DFT results

When unstrained ZnO (P63mc) is measured, the density is 5.61 g/cm³ (bulk). When unstrained ZnO (hexagonal, P63mc) is measured, a = 3.249, c = 5.205 Å. When wurtzite ZnO in P63mc (-1.5% biaxial strain in the (0001) plane) is calculated with DFT-PBEsol, the lattice constant a is 3.183 Å, the c is 5.294 Å, the density is 5.818 g/cc, the avg. NN distance rNN is 1.960 Å, the minimum distance from O to its nearest neighbors is 1.960 Å and the maximum first-shell O–neighbour separation r_max is 1.964 Å.
Experiment gives unstrained SrSe (NaCl type, Fm-3m) an optical gap of 3.73 eV (300 K, absorption edge). When rock-salt strontium selenide (+1.5% biaxial strain in the (001) plane) is calculated with HSE06@PBE, the calculated energy gap is 3.11 eV.
Measurements on PtSb (P63/mmc) find a volume of 20.20 Å³/atom (diffraction). We ran PET-MAD-S 1.6 (machine-learned potential) on NiAs-type PtSb and found that its V/N is 20.9 A^3/atom.
We ran PET-OMAD-S (machine-learned potential) on sodium bismuth sulfide (NaBiS2) in R-3m, No. 166 and found that its elastic stiffness coefficient c44 is 26.93 GPa, its Poisson's ratio (Voigt–Reuss–Hill average) is 0.244, its aggregate compressional wave velocity VP is 3.820 km s⁻¹, its speed of sound (shear waves, polycrystal) is 2.224 km s⁻¹ and its Debye temperature from elastic constants is 256.5 K.
We ran HSE06@PBE on Ca2PI in R-3m, No. 166 (-1.6% biaxial strain in the (11-20) plane) and found that its calculated energy gap is 2.31 eV.
When Cs3Br2Cl in P-3m1 is calculated with DFT-PBEsol, the V/N is 36.9 A^3/atom.
We ran DFT-PBEsol on SrAl2Ge2 in P-3m1, No. 164 and found that its V/N is 22.7 A^3/atom.
When fluorite-type cobalt disilicide (at 2 GPa) is calculated with DFT-PBE, the D(E) averaged from about 0.2 eV below to about 0.2 eV above EF is 0.351 states/eV per atom and the average electron speed at the Fermi level is 7.283 10⁵ m/s.
We ran DFT-PBEsol on ordered Ge0.25Si0.75 in P3m1, No. 156 (-1.6% biaxial strain in the (0001) plane) and found that its lattice constant a is 3.809 Å, its c is 6.431 Å, its density is 3.223 g/cc, its avg. NN distance rNN is 2.351 Å, its minimum distance from Si to its nearest neighbors is 2.340 Å and its maximum first-shell Si–neighbour separation r_max is 2.411 Å.
When LaPd3 (Pm-3m) is measured, the volume is 18.89 Å³/atom (diffraction). We ran DFT-PBEsol on L12 LaPd3 in Pm-3m, No. 221 and found that its V/N is 17.9 A^3/atom.
When Zn3S2Se in I-4m2, No. 119 is calculated with DFT-PBEsol, the electron band mass is 0.14 m0.
We ran DFT-PBEsol on layered LiRhO2 in R-3m and found that its arithmetic mean of the Voigt and Reuss shear moduli is 50.90 GPa, its Young's modulus (Voigt–Reuss–Hill average) is 135.1 GPa, its elastic stiffness coefficient c11 is 258.8 GPa, its elastic stiffness coefficient c12 is 121.6 GPa and its elastic stiffness coefficient c13 is 75.62 GPa.
When ordered Ta0.5Nb0.5B in P4/mmm, No. 123 is calculated with DFT-PBEsol, the E_form is -0.66 eV atom⁻¹.
We ran hybrid DFT (HSE06) on LiCdN in F-43m (on the lattice of LiZnN) and found that its calculated direct gap Eg,dir is 0.911 eV.
We ran PET-OMAD-S (machine-learned potential) on half-Heusler ScPdSb in F-43m and found that its isotropic average of the lattice thermal conductivity tensor at 300 K is 12.66 W/mK and its average lattice thermal conductivity of the isotopically pure crystal at 300 K is 12.90 W/mK.
We ran PET-OMAD-S (machine-learned potential) on ordered AlP0.5As0.5 in P-4m2, No. 115 (remark: without LO-TO splitting) and found that its highest-frequency Γ mode without LO–TO splitting is 437 cm-1.
In experiments on MgAg (Pm-3m), the C44 is 51.7 GPa (beta', single crystal, 77 K). We ran DFT-PBEsol on B2 MgAg in Pm-3m and found that its elastic stiffness coefficient c44 is 55.70 GPa, its isotropically averaged Drude plasma energy is 8.503 eV, its directionally averaged resistivity–mean free path product is 9.139 10⁻¹⁶ Ω m², its Poisson's ratio (Voigt–Reuss–Hill average) is 0.315, its aggregate compressional wave velocity VP is 4.273 km s⁻¹ and its speed of sound (shear waves, polycrystal) is 2.221 km s⁻¹.
We ran PBEsol+D3(BJ) on fluorite calcium fluoride (+1% uniaxial strain along [001]) and found that its strain energy Es is 0.579 meV/atom and its tension-positive uniaxial stress is 1.475 GPa.
We ran DFT-PBEsol on V3CdN in Pm-3m, No. 221 and found that its density is 7.449 g/cc, its avg. NN distance rNN is 2.146 Å, its lattice constant a is 3.963 Å and its mean bond length between the V site and its 2 nearest neighbours is 1.982 Å.
When Mo3Ag in P4/mmm, No. 123 is calculated with DFT-PBEsol (remark: without LO-TO splitting), the highest-frequency Γ mode without LO–TO splitting is 260 cm-1.
As measured, Al0.75Ga0.25N (alloy, wurtzite, P63mc) has a band gap of 5.25 eV (film, 300 K, deep-UV photoluminescence). We ran HSE06@PBE on GaAl3N4 in I-42m (-1.5% biaxial strain in the (100) plane) and found that its calculated direct gap Eg,dir is 4.592 eV.
When Mg2Sn (Fm-3m) is measured, the volume is 25.80 Å³/atom (diffraction). When Ni2In-type magnesium stannide in P63/mmc, No. 194 is calculated with DFT-PBE, the V/N is 23.1 A^3/atom.
When tetragonal BaCu2S2 (+3% biaxial strain in the (001) plane) is calculated with DFT-PBEsol, the strain energy Es is 12.30 meV/atom and the mean in-plane normal stress in the tension-positive convention is 3.491 GPa.
In experiments on SrMg2 (P63/mmc), a = 6.426, c = 10.473 Å (C14). We ran DFT-PBEsol on C14 SrMg2 (remark: doubtful: the k-mesh, or the interpolation on it, may be too coarse) and found that its lattice constant a is 6.443 Å and its c is 10.16 Å.
When TiMoC in P3m1 is calculated with DFT-PBEsol, the E_form is -0.52 eV atom⁻¹.
When unstrained InP (F-43m) is measured, the density is 4.81 g/cm³. When zinc-blende indium phosphide (+3% uniaxial strain along [001]) is calculated with DFT-PBEsol, the density is 4.737 g/cc, the avg. NN distance rNN is 2.552 Å, the minimum distance from In to its nearest neighbors is 2.552 Å, the maximum first-shell In–neighbour separation r_max is 2.552 Å and the mean transverse normal strain is -1.038 %.
We ran MS2 on rock-salt magnesium sulfide in Fm-3m, No. 225 (+1% biaxial strain in the (001) plane) and found that its electron band mass is 0.36 m0.
When unstrained SrCl2 (Fm-3m) is measured, the thermal conductivity is 2.3 W/(m K) (300 K), the thermal conductivity is 2.11 W/(m K) (ceramic, 300 K, hot-pressed, impure, corrected for 3 vol% TiO2 opacifier) and the thermal conductivity is 2.2074 W/(m K) (ceramic, 299.01 K, hot pressed with 3 vol% TiO2, corrected for TiO2 and radiation, radial heat flow). When fluorite-type strontium chloride (+2% biaxial strain in the (001) plane) is calculated with DFT-PBEsol, the lowest q = 0 optical phonon frequency ν_opt (minus sign if imaginary) is 132.1 cm-1, the isotropic average of the lattice thermal conductivity tensor at 300 K is 2.116 W/mK, the κL perpendicular to c at 300 K is 2.095 W/mK, the lattice thermal conductivity parallel to c (300 K) is 2.156 W/mK and the average lattice thermal conductivity of the isotopically pure crystal at 300 K is 2.127 W/mK.
When zinc-blende BP in F-43m is calculated with TPSS, the direction-averaged hole mass mh (harmonic mean) is 0.289 m0.
We ran DFT-PBEsol on molybdenum phosphide (MoP) in P-6m2, No. 187 (-1.5% uniaxial strain along [11-20], other dimensions held) and found that its avg. NN distance rNN is 2.426 Å, its minimum distance from Mo to its nearest neighbors is 2.426 Å and its maximum first-shell Mo–neighbour separation r_max is 2.432 Å.
Experimentally, unstrained Ti (P63/mmc) has a volume of 17.66 Å³/atom (diffraction). We ran DFT (r2SCAN) on omega-phase titanium (-0.5% uniaxial strain along [1-100]) and found that its V/N is 17.0 A^3/atom.
We ran DFT-PBE on TiHfCP in P3m1, No. 156 (remark: doubtful: it includes the strain energy of another functional's geometry) and found that its E_form is -0.90 eV atom⁻¹.